DFT results

CuV$_3$O$_8$ (C2/m, monoclinic) (under biaxial strain of +1% in the (010) plane) was studied in r²SCAN+D3(BJ), where its theoretical band-gap energy equals 0.0 eV. N (Pa-3) was studied in HSE06+D3(BJ), where its theoretical band-gap energy equals 9.4 eV. As measured, N2 (Pa-3) has an optical gap of 8.5 eV (film, 6 K, VUV absorption). Within PBEsol, Sc$_2$BC$_2$ (I4/mmm, tetragonal) is found to have a theoretical band-gap energy of 0.0 eV. NiIrPt$_4$Al$_8$ (P2/m, monoclinic) was studied in HSE06, where its theoretical band-gap energy equals 0.0 eV. Within r²SCAN+D3(BJ), 1T-hafnium ditelluride (P$\bar{3}$m1, trigonal) (uniaxial [11$\bar{2}$0] strain of +0.8%) is found to have a theoretical band-gap energy of 0.0 eV. Eu2H3Cl (P-3m1) (+2.4% biaxial strain in the (0001) plane) was studied in LDA+U, where its theoretical band-gap energy equals 0.3 eV. C$_2$H$_4$S$_2$ (Pna2$_1$, orthorhombic) (under +2.25% shear between [010] and [100]) was studied in B3LYP (remark: doubtful: the cell may not be fully relaxed), where its theoretical band-gap energy equals 3.5 eV. CuMnGaS$_3$ (P1, triclinic) (90° spiral magnetic order) was studied in HSE06, where its theoretical band-gap energy equals 1.8 eV. ordered Cd$_{0.6}$Hg$_{0.4}$S$_{0.8}$Te$_{0.2}$ (Imm2, orthorhombic) was studied in HSE06, where its theoretical band-gap energy equals 0.7 eV. Within B3PW91, C$_6$F$_8$O$_4$ (P$\bar{1}$, triclinic) is found to have a theoretical band-gap energy of 4.8 eV. Within r²SCAN-L, CaGeP$_2$O$_8$ (C2/c, monoclinic) is found to have a theoretical band-gap energy of 4.6 eV. Tl$_3$NbP$_2$Cl$_2$ (Fmm2, orthorhombic) was studied in rev-vdW-DF2, where its theoretical band-gap energy equals 0.9 eV.